Computed values

Q: What does LDA give for the (001) face of rock-salt rubidium bromide in Fm-3m, no. 225 (17.0 Å film)?
A: The theoretical minimum direct band gap is 4.408 eV.
When bulk RbBr (Fm-3m) is measured, the band gap is 7.7 eV (single crystal).

Q: What does HSE06@PBE give for the (001) face of sodium tetrathioarsenate in P-421c, no. 114 (7.2 Å film)?
A: The theoretical minimum direct band gap is 3.335 eV.

Q: What does vdW-DF-C09 give for a sheet of LuVAs2Cl2 in Pm, no. 6 (1 layer)?
A: The theoretical minimum direct band gap is 0.548 eV.

Q: What does PBE give for the (100) face of ordered In0.5Al0.5P in Pmn21, no. 31 (4.0 Å film)?
A: The theoretical minimum direct band gap is 2.292 eV.
Experimentally, In0.5Al0.5P (alloy, F-43m) has a smallest direct gap of 2.69 eV (film, 5 K).

Task: estimate the HSE06@PBE result for the (11-20) face of Mg2PCl in P-6m2, no. 187 (13.4 Å film).
Answer: theoretical minimum direct band gap 2.367 eV

Q: What does LDA give for the (11-20) face of In2CO in P-6m2, no. 187 (3.9 Å film)?
A: The theoretical minimum direct band gap is 1.031 eV.

Task: estimate the HSE06@PBE result for Ge2SeTe in P21/m.
Answer: theoretical minimum direct band gap 0.929 eV

Task: estimate the HSE06@PBE result for the (100) face of CdBiS2Br in C2/m, no. 12 (19.9 Å film).
Answer: theoretical minimum direct band gap 1.704 eV

Q: What does PBE+D3(BJ) give for a sheet of alpha-hafnium nitride bromide (3 layers)?
A: The theoretical minimum direct band gap is 2.112 eV.

Task: estimate the HSE06 result for a (11-20) film of AlBAs2 (about 9 Å thick ({110} on the underlying cubic axes), with P for the outermost As).
Answer: theoretical minimum direct band gap 1.526 eV

Q: What does TPSS give for the (100) surface of In5P3As2 in I-4m2 (6.4 Å film)?
A: The theoretical minimum direct band gap is 1.074 eV.
Experiment gives In5P3As2 (alloy, F-43m) a band gap of 0.93 eV (film, 4 K, photoluminescence).

Task: estimate the HSE06@PBE result for a sheet of ordered WS1.5Se0.5 in Pm, no. 6 (2 layers).
Answer: theoretical minimum direct band gap 2.180 eV

Task: estimate the HSE06@PBE result for a sheet of SnPb3O4 in I4mm (1 layer).
Answer: theoretical minimum direct band gap 3.263 eV

Q: What does HSEsol give for the (110) face of thorium(IV) silicate in I41/amd, no. 141 (5.0 Å film)?
A: The theoretical minimum direct band gap is 5.309 eV.

Task: estimate the HSE06@PBE result for a sheet of GeBiSbTe4 in P21/m, no. 11 (2 layers).
Answer: theoretical minimum direct band gap 0.794 eV
In the lab, bulk GeBiSbTe4 (trigonal, R-3m) shows a band gap of 0.2 eV.

Q: What does HSE06@PBE give for the (110) surface of SnS in Pnma (7.5 Å film)?
A: The theoretical minimum direct band gap is 1.635 eV.
Experimentally, bulk SnS (orthorhombic puckered-layer (Pmcn), Pnma) has a smallest direct gap of 1.28 eV (300 K, polarized reflection/transmission).

Q: What does HSE06 give for a sheet of AuScSSe in P3m1, no. 156 (3 layers) (remark: doubtful: the run may have ended in a false, metastable or unconverged electronic or spin state)?
A: The theoretical minimum direct band gap is 0.206 eV.

Task: estimate the HSE06@PBE result for the (11-20) surface of NaSnN in P63mc (8.3 Å film).
Answer: theoretical minimum direct band gap 1.201 eV

Task: estimate the PBE result for the (11-20) surface of Al2PAs in R3m (6.0 Å film).
Answer: theoretical minimum direct band gap 0.366 eV

Q: What does PBEsol give for magnesium metasilicate in C2/m, no. 12?
A: The theoretical minimum direct band gap is 4.802 eV.
As measured, MgSiO3 (enstatite, Pbca) has a band gap of 8.8 eV (300 K, normal-incidence specular reflectance).

Q: What does r²SCAN give for MgZnPI in P3m1, no. 156?
A: The theoretical minimum direct band gap is 1.302 eV.

Task: estimate the PBE+D3(BJ) result for a sheet of MnReS4 in P-1 (1 layer).
Answer: theoretical minimum direct band gap 1.048 eV

Task: estimate the HSE06 result for the (11-20) face of ordered LiCl0.5Br0.5 in P3m1, no. 156 (12.0 Å film).
Answer: theoretical minimum direct band gap 6.498 eV

Task: estimate the HSE06@PBE result for monoclinic KO3Cl.
Answer: theoretical minimum direct band gap 7.241 eV
In the lab, it shows a band gap of 8.0 eV (reflection and photoemission yield spectra).